Calculated properties

Task: estimate the r2SCAN result for rhombohedral Li₃Ga₂ (R3̄m, No. 166).
Answer: average DOS within approximately ±0.2 eV of the Fermi level 0.176 states/eV per atom, direction-averaged Drude plasma frequency 5.778 eV, basal-plane Drude plasma energy ħω_p 5.993 eV, intraband plasma frequency ω_p (E ∥ c) 5.323 eV, (ρλ)_avg over directions 15.34 10⁻¹⁶ Ω m² and in-plane ρ_0 × λ (⊥ c) 14.22 10⁻¹⁶ Ω m²

Q: What does HSEsol give for wurtzite ZnTe (P63mc)?
A: The theoretical electronic band gap is 2.16 eV.
Measurements on ZnTe (P63mc) find a band gap of 2.3 eV (nanostructure, micro-photoluminescence of single nanowires at room temperature).

Task: estimate the SevenNet-0 (machine-learned potential) result for hexagonal W₂MoC₃ (P6̄m2, No. 187) (remark: without LO-TO splitting).
Answer: top zone-centre optical mode 740 cm^-1

Task: estimate the r2SCAN result for tetragonal PtCu₂ (I4/mmm, No. 139).
Answer: cell volume per atom 12.7 Å³ per atom

Task: estimate the GW (G0W0 from PBEsol) result for antifluorite Rb2S (Fm-3m) (at 6 GPa).
Answer: theoretical electronic band gap 4.00 eV

Q: What does PBEsol give for rock-salt ScP?
A: The cell volume per atom is 18.1 Å³ per atom.
When it is measured, the volume is 18.74 Å³/atom (diffraction).

Task: estimate the GW (G0W0 from PBE) result for cubic KF (Fm3̄m, No. 225) (-1.5% biaxial strain parallel to (001)).
Answer: theoretical electronic band gap 9.91 eV
Measurements on unstrained KF (Fm-3m) find a band gap of 10.9 eV.

Q: What does PBEsol give for CsCl-type MgRh (Pm3̄m, No. 221)?
A: The isotropic Poisson ratio (VRH) is 0.288, the speed of sound (longitudinal, polycrystalline) is 5.439 km/s, the aggregate shear-wave velocity V_S is 2.970 km/s and the Debye characteristic temperature from elastic data is 403.1 K.

Q: What does PBEsol give for alpha-ThSi2-type SrSi₂?
A: The elastic stiffness c33 is 168.2 GPa, the elastic stiffness c44 is 45.86 GPa, the isotropic Poisson ratio (VRH) is 0.217, the speed of sound (longitudinal, polycrystalline) is 5.629 km/s, the aggregate shear-wave velocity V_S is 3.384 km/s and the Debye characteristic temperature from elastic data is 397.2 K.
In experiments on SrSi2 (P4332), the Debye temperature is 380 K (polycrystal, from elastic constants, quoted from Hashimoto et al.).

Q: What does PBEsol give for trigonal InAl₂N₃ (P3m1, No. 156) (+3% biaxial strain parallel to (0001))?
A: The G_VRH is 82.63 GPa, the Young's modulus (Voigt–Reuss–Hill average) is 208.0 GPa, the elastic stiffness c11 is 263.9 GPa, the elastic stiffness c12 is 76.22 GPa and the elastic stiffness c13 is 72.47 GPa.

Task: estimate the PET-OMAD-S (machine-learned potential) result for CsCl-type LaCd.
Answer: cell volume per atom 29.0 Å³ per atom
In experiments on it, the volume is 29.66 Å³/atom (diffraction).

Task: estimate the LDA result for tetragonal TiTaSi₂ (P4/mmm, No. 123) (constrained to the TiTaAl₂ lattice).
Answer: average DOS within approximately ±0.2 eV of the Fermi level 0.662 states/eV per atom

Q: What does vdW-DF-cx give for cubic LiGaGe (F4̄3m, No. 216)?
A: The cell volume per atom is 18.3 Å³ per atom.
In the lab, LiGaGe (P63mc) shows a volume of 17.07 Å³/atom (diffraction).

Task: estimate the PBEsol result for B1 LiH.
Answer: bulk modulus K 37 GPa
In experiments on LiH (Fm-3m), the bulk modulus is 31.3 GPa (single crystal, 298 K, natural Li isotopes, adiabatic).

Q: What does PBEsol give for Ca3Bi2 (P-3m1)?
A: The bulk modulus K is 33 GPa.

Task: estimate the PBEsol result for cubic MgTe (F4̄3m, No. 216).
Answer: average κ_L at 300 K 11.17 W/(m·K) and average lattice thermal conductivity of the isotopically pure crystal at 300 K 11.52 W/(m·K)